D019 Mn$_{3}$Ge, +1.5% [0001] uniaxial strain / DFT-r2SCAN / average transverse strain -0.264 %
sulvanite-type Cu$_{3}$VSe$_{4}$, Cmm2 symmetry before relaxation / DFT-PBEsol / formation energy per atom -0.46 eV per atom
Mg$_{3}$BN$_{3}$ (P4/mmm) / PET-MAD-S 1.6 (machine-learned potential) / formation energy per atom -1.02 eV per atom
ordered Mg$_{0.25}$Cd$_{0.75}$Se (C2/m), +2% [100] uniaxial strain / DFT-r2SCAN / cell volume per atom 22.6 Å³/atom
Sc$_{4}$Ag$_{2}$ZnAl (R$\bar{3}$m) / HSE03 / cell volume per atom 19.9 Å³/atom
K$_{4}$Na$_{2}$PBi (P$\bar{6}$m2) / DFT-r2SCAN / bulk modulus 16 GPa
Yb$_{2}$NiPdSb$_{2}$ (P$\bar{4}$m2) / DFT-HSE06 (remark: 4f moments left out) / net magnetization 0.00 μ_B/atom
RuPdGe2Si2 (R-3m) / MACE-MPA-0 (machine-learned potential) / formation energy per atom -0.17 eV per atom
C$_{4}$H$_{21}$NO$_{6}$ (P2$_{1}$/m), P = 0.5 GPa / r2SCAN+D3(BJ) (remark: doubtful: two programs disagree under rVV10) / lattice parameter a 7.339 Å / cell parameter along the b axis 7.842 Å / unit-cell edge length c 8.412 Å / relative change in volume ΔV/V$_{0}$ -3.039 %; vs observed: C4H21NO6 (P21/m): a = 7.861, b = 8.145, c = 8.684 Å (single crystal, 190 K, single-crystal X-ray diffraction, on the paper's own axes)
TaNbO$_{5}$ (Pm), P = 5 GPa / DFT-r2SCAN / cell volume per atom 13.5 Å³/atom
Rh$_{4}$CoPtAl$_{6}$ (P4/mmm) / DFT-r2SCAN / net magnetization 0.04 μ_B/atom
Hf$_{2}$V$_{2}$C$_{3}$N (R$\bar{3}$m) / PET-MAD-S 1.6 (machine-learned potential) / bulk modulus 234 GPa
Nb2Co4Al3 (P-3m1) / BEEF-vdW / net magnetization 0.35 μ_B/atom
Au$_{8}$Ag$_{3}$ (C2/m) / EAM (force field) / cell volume per atom 16.8 Å³/atom
Pd$_{2}$CuSn$_{4}$ (C2/m) / optPBE-vdW / cell volume per atom 21.9 Å³/atom
In$_{3}$AuAl$_{3}$Ge$_{2}$ (P$\bar{6}$2m) / DFT-r2SCAN / bulk modulus 72 GPa
zinc-blende BeS (F$\bar{4}$3m), (001) biaxial strain, ε = +1% / DFT-PBEsol / cell volume per atom 14.3 Å³/atom
NbV$_{5}$ (Cmmm) / PET-OMAD-S (machine-learned potential) / VRH shear modulus G 14.02 GPa / VRH-averaged elastic modulus E 40.87 GPa / Poisson's ratio ν$_{H}$ in the Hill approximation 0.457 / longitudinal sound velocity v$_{l}$ (polycrystalline) 5.043 km s⁻¹ / transverse acoustic velocity v$_{T}$ in polycrystalline form 1.415 km s⁻¹ / Debye temperature Θ$_{D}$ from the average sound velocity 200.6 K
Mg4TiAg5 (P4/mmm) / r2SCAN+SOC / net magnetization 0.11 μ_B/atom
CdBe$_{3}$S$_{3}$Se (Pmm2) / mBEEF / formation energy per atom -0.94 eV per atom
Mg$_{3}$Zn$_{3}$S$_{4}$Se$_{2}$ (P3m1) / r2SCAN0 / calculated direct band gap 4.200 eV
Sr3Ta2HfO9 (P-3m1) / TM / formation energy per atom -3.12 eV per atom
UAsTe (P4/nmm), (001) biaxial strain, ε = +4.5% / DFT-PBEsol / lattice parameter a 4.255 Å / unit-cell edge length c 8.214 Å / mass density 9.839 g/cm3 / average nearest-neighbor distance 3.015 Å / shortest As–neighbor distance in the first coordination shell 2.943 Å / maximum first-shell bond length around arsenic 3.009 Å; vs observed: unstrained UAsTe (UGeTe type, I4/mmm): density = 9.836 g/cm³ (X-ray diffraction); unstrained UAsTe (P4/nmm): a = 4.167, c = 8.764 Å (diffraction)
Ta$_{3}$Ni$_{4}$ (I4/mmm), +2% [100] uniaxial strain / DFT (LDA) / average DOS within approximately ±0.2 eV of the Fermi level 0.533 states/eV per atom
bcc Zr / MS-B86bl / average DOS within approximately ±0.2 eV of the Fermi level 1.795 states/eV per atom / mean carrier speed at the Fermi energy 4.162 10⁵ m/s
PbCdSnSe$_{3}$ (Imm2) / DFT-HSE06 / calculated direct band gap 1.153 eV
K$_{2}$BaMnV$_{2}$O$_{8}$ (P$\bar{3}$m1) / MACE-MPA-0 (machine-learned potential) / cell volume per atom 15.6 Å³/atom; vs observed: volume = 15.02 Å³/atom (293 K, diffraction)
Cu$_{2}$MoSe$_{4}$ (Aem2) / DFT (LDA) (remark: doubtful: it includes the strain energy of another functional's geometry) / ΔE relative to the I$\bar{4}$2m configuration 193.7 meV atom⁻¹
TiSi2C3 (P3m1) / PET-MAD-S 1.6 (machine-learned potential) (remark: doubtful: it includes the strain energy of another functional's geometry) / formation energy per atom 0.43 eV per atom
MgHg5S6 (R32) / r2SCAN+D3(BJ) / hole effective mass (harmonic mean over directions) 0.647 m_e
CdI2-type SiS2 (P-3m1) / rev-vdW-DF2 / hole effective mass (harmonic mean over directions) 0.499 m_e
Y$_{2}$Co$_{2}$In (Immm) / PET-OMat-S (machine-learned potential) / VRH shear modulus G 31.19 GPa / VRH-averaged elastic modulus E 83.37 GPa / Poisson's ratio ν$_{H}$ in the Hill approximation 0.336 / longitudinal sound velocity v$_{l}$ (polycrystalline) 4.308 km s⁻¹ / transverse acoustic velocity v$_{T}$ in polycrystalline form 2.139 km s⁻¹ / Debye temperature Θ$_{D}$ from the average sound velocity 263.3 K